{"formula": "Zr4Fe6Ge7", "sg": "Im-3m", "xc": "PBEsol", "remark": "the magnetic order is undecided", "highest magnetic moment on any atom [μ_B]": 0.80, "net magnetization [T]": 0.08, "spin polarization ratio at the Fermi energy (absolute value) [%]": 26, "E(lowest non-FM order) − E(FM) [meV per magnetic atom]": -2}
{"formula": "CsMn2O3", "sg": "C2221", "xc": "r²SCAN+U", "volume [Å³ per atom]": 20.0}
{"formula": "Bi2Sn5As2Te5", "sg": "R-3m", "xc": "r²SCAN+rVV10", "enthalpy of formation [eV atom⁻¹]": -0.20}
{"formula": "ThTl3", "sg": "Pm-3m", "xc": "r²SCAN", "volume [Å³ per atom]": 27.7}
{"formula": "Cs2NiVF6", "sg": "Fm-3m", "xc": "r²SCAN", "enthalpy of formation [eV atom⁻¹]": -2.79}
{"formula": "SrRhZn2", "sg": "R-3m", "xc": "r²SCAN", "magnetic moment per atom [μB/atom]": 0.00}
{"formula": "CsCrCl4", "sg": "C2/c", "xc": "PBE", "magnetic moment per atom [μB/atom]": 0.50}
{"formula": "PbHg2Se2Cl2", "sg": "I212121", "xc": "PBE", "mass density [g cm⁻³]": 5.68, "decomposition energy ΔEd (compound minus competing phases) [meV atom⁻¹]": 23, "cohesion energy [eV atom⁻¹]": 2.24}
{"formula": "Tl2HfCl6", "sg": "Fm-3m", "xc": "HSE06", "computed E_gap [eV]": 5.01}
{"formula": "thiogallate-type cadmium aluminum sulfide", "xc": "r²SCAN+rVV10", "mass density [g cm⁻³]": 3.13, "decomposition energy ΔEd (compound minus competing phases) [meV atom⁻¹]": -29, "cohesion energy [eV atom⁻¹]": 4.17, "measured": "density = 3.06 g/cm³ (thiogallate)"}
{"formula": "Na5Mn5P4N", "sg": "P4/n", "xc": "r²SCAN", "mass density [g cm⁻³]": 3.23, "decomposition energy ΔEd (compound minus competing phases) [meV atom⁻¹]": 34, "cohesion energy [eV atom⁻¹]": 3.28}
{"formula": "AlSb2Te2Br5", "sg": "P-1", "xc": "r²SCAN+D4", "mass density [g cm⁻³]": 4.22, "decomposition energy ΔEd (compound minus competing phases) [meV atom⁻¹]": 44}
{"formula": "inverse spinel nickel manganite", "sg": "Imma", "xc": "PBE", "volume [Å³ per atom]": 10.4, "measured": "NiMn2O4 (Fd-3m): volume = 10.77 Å³/atom (diffraction)"}
{"formula": "KBeH3", "sg": "Pnma", "xc": "r²SCAN", "mass density [g cm⁻³]": 1.29, "cohesion energy [eV atom⁻¹]": 2.64}
{"formula": "Er2ZrS5", "sg": "Pnma", "xc": "r²SCAN", "mass density [g cm⁻³]": 6.09, "decomposition energy ΔEd (compound minus competing phases) [meV atom⁻¹]": 12}
{"formula": "BiAuI4", "sg": "P2/m", "xc": "PBE", "enthalpy of formation [eV atom⁻¹]": -0.22}
{"formula": "K3TlO2", "sg": "P-4m2", "xc": "DD-r²SCANH with spin-orbit coupling", "computed E_gap [eV]": 2.26}
{"formula": "K2SnAs2", "sg": "Ibam", "xc": "r²SCAN", "enthalpy of formation [eV atom⁻¹]": -0.54}
{"formula": "VWO4", "sg": "I41md", "xc": "r²SCAN+U", "mass density [g cm⁻³]": 7.57, "N(EF) [per eV per atom]": 0.069}
{"formula": "HfSiS", "sg": "P4/nmm", "xc": "r²SCAN", "volume [Å³ per atom]": 16.6, "measured": "volume = 16.52 Å³/atom (diffraction)"}
{"formula": "magnesium dicarbide", "sg": "P42/mnm", "xc": "HSE06", "computed direct band gap [eV]": 3.99}
{"formula": "FeHfTe", "sg": "P-3m1", "case": "NSP calculation", "xc": "r²SCAN+rVV10", "enthalpy of formation [eV atom⁻¹]": -0.25}
{"formula": "silver monobromide", "sg": "P63/mmc", "xc": "r²SCAN", "volume [Å³ per atom]": 28.8, "measured": "AgBr (Fm-3m): volume = 24.07 Å³/atom (diffraction)"}
{"formula": "RbZnAs", "sg": "P63/mmc", "xc": "PBE", "mass density [g cm⁻³]": 4.25, "decomposition energy ΔEd (compound minus competing phases) [meV atom⁻¹]": -80, "cohesion energy [eV atom⁻¹]": 2.07}
{"formula": "mercury(II) chromate", "sg": "P21/c", "xc": "HSE06", "computed direct band gap [eV]": 2.77}
{"formula": "Rb2Y2NF5", "sg": "P4/mmm", "xc": "r²SCAN", "enthalpy of formation [eV atom⁻¹]": -3.23}
{"formula": "Hf7W2C8", "sg": "P-3m1", "case": "NSP calculation", "xc": "r²SCAN", "enthalpy of formation [eV atom⁻¹]": -0.87}
{"formula": "ZrTi5Al3", "sg": "P-6m2", "xc": "PBEsol", "mass density [g cm⁻³]": 4.53, "N(EF) [per eV per atom]": 1.09}
{"formula": "UReB4", "sg": "Pbam", "case": "NSP calculation", "xc": "r²SCAN", "mass density [g cm⁻³]": 12.71, "cohesion energy [eV atom⁻¹]": 6.85, "N(EF) [per eV per atom]": 0.601}
{"formula": "KIr4B4", "sg": "I4/m", "xc": "r²SCAN", "computed E_gap [eV]": 0.00}
{"formula": "vacancy-ordered double perovskite K2SnI6", "sg": "Fm-3m", "xc": "r²SCAN+rVV10", "enthalpy of formation [eV atom⁻¹]": -0.94}
{"formula": "Nb5Ir13Pd2", "sg": "I4/mmm", "xc": "r²SCAN", "mass density [g cm⁻³]": 17.69, "decomposition energy ΔEd (compound minus competing phases) [meV atom⁻¹]": 36, "cohesion energy [eV atom⁻¹]": 7.26, "N(EF) [per eV per atom]": 0.48}